{"formula": "AlGaO3", "sg": "#8", "case": "uniaxial [100] strain of +3%", "xc": "PBE0@PBE", "calculated VBM–CBM gap [eV]": 5.42, "experimental value": "AlGaO3 (alloy, R-3c): band gap = 6.45 eV (film, XPS energy-loss onset)"}
{"formula": "YTlBr4", "sg": "Cmmm", "case": "+2.25% uniaxial strain along [001], other dimensions held", "xc": "PBEsol", "direction-averaged optical dielectric constant": 3.777}
{"formula": "ordered Hf0.25Zr0.75", "sg": "#194", "case": "+0.8% equibiaxial strain in (0001)", "xc": "PET-OMAD-S (machine-learned potential)", "V/N [Å³/atom]": 22.5}
{"formula": "BaO6SrZr2", "sg": "#38", "case": "relaxed from orthorhombic Amm2", "xc": "rigid-ion Morse (force field)", "remark": "doubtful", "V/N [Å³/atom]": 14.6}
{"formula": "ordered Ge0.25Si0.75", "sg": "#8", "case": "uniaxial [100] strain of +1.5%", "xc": "GFN1-xTB (tight binding)", "V/N [Å³/atom]": 22.7}
{"formula": "BCl3", "sg": "#176", "xc": "r²SCAN", "calculated lowest direct band-gap energy E_dir [eV]": 2.039}
{"formula": "MgO5Sn4", "sg": "#160", "xc": "PBE", "V/N [Å³/atom]": 19.5}
{"formula": "HgSnZn2", "sg": "#216", "case": "under 1 GPa pressure", "xc": "PBEsol", "density of states within about 0.2 eV of the Fermi energy [states/eV per atom]": 0.380, "mean Fermi velocity ⟨v_F⟩ [10⁵ m/s]": 11.48}